r²SCAN0 run on Cu12Sb4S13 (I-43m) finished: net moment = 0.07 μB/atom
r²SCAN+D3 run on KAg2PS4 (I-42m) finished: computed band gap = 1.57 eV; vs experiment: optical gap 2.92 eV (at an unstated temperature, from a Tauc plot)
vdW-DF-cx run on zincblende boron monophosphide (F-43m) finished: bulk modulus = 165 GPa; vs experiment: bulk modulus 173 GPa
rVV10 run on V2GeC MAX phase (remark: the same as without the splitting, since it is a metal in rVV10) finished: highest phonon at Γ with LO-TO splitting = 656 cm⁻¹
optB86b-vdW run on spinel Yb2CdS4 finished: energy of formation = -1.44 eV/atom
HSE06+D3 run on ilmenite iron titanium trioxide (R-3) (remark: D3 may have made this false; near a switch in D3) finished: elastic constant C33 = 262 GPa, elastic constant C44 = 56.4 GPa, elastic constant C66 = 77.0 GPa
RPA run on calcium diiodide (P-3m1), based on the r²SCAN-rVV10 crystal structure finished: energy of formation = -1.87 eV/atom; vs experiment: formation enthalpy -533.5 kJ/mol, or -1.843 eV/atom (single crystal, 298 K)
vdW-DF-cx run on BiCdO2Cl (P2_1/m) finished: volume = 18.7 Å³/atom; vs experiment: volume 18.65 Å³/atom (293 K, diffraction)